{"compound": "B₄N₃P", "space_group": "P3m1", "method": "DFT (LDA)", "D(E) averaged from about 0.2 eV below to about 0.2 eV above E_F [states/eV per atom]": 0.064}
{"compound": "BaSrZrTiO₆", "space_group": "F4̄3m", "method": "SevenNet-l3i5 (machine-learned potential)", "enthalpy of formation [eV/atom]": -3.16}
{"compound": "LiAg₃Cl₄(100) surface", "space_group": "C2/m", "system": "d_slab = 6.4 Å", "method": "DFT-PBEsol", "ionisation energy [eV]": 5.91}
{"compound": "WMoGe2Si2", "space_group": "Cmmm", "system": "(100) surface, 4.7 Å film", "method": "DFT (r2SCAN)", "D(E) averaged from about 0.2 eV below to about 0.2 eV above E_F [states/eV per atom]": 0.618}
{"compound": "Sc₂InAl₂N₅", "space_group": "R3̄m", "system": "Ga_Al defect, 1 in every 8 substituted", "method": "MACE-MPA-0 (machine-learned potential)", "substitution energy E_sub [eV]": 2.20}
{"compound": "cubic perovskite SrFeO₃", "method": "hybrid DFT (HSE06)", "calculated energy band gap [eV]": 0.00, "experiment": "SrFeO3 (Pm-3m): band gap = 0.0 eV (film, ellipsometry)"}
{"compound": "rock-salt SnP", "space_group": "Fm-3m", "method": "DFT-PBEsol", "lattice constant a [angstrom]": 5.516, "experiment": "a = 5.536 Å (NaCl type, high-pressure phase quenched to ambient, powder X-ray diffraction)"}
{"compound": "WMoO6", "space_group": "Cmm2", "method": "DFT-PBEsol", "remark": "doubtful", "mean nearest-neighbour distance [angstrom]": 1.782}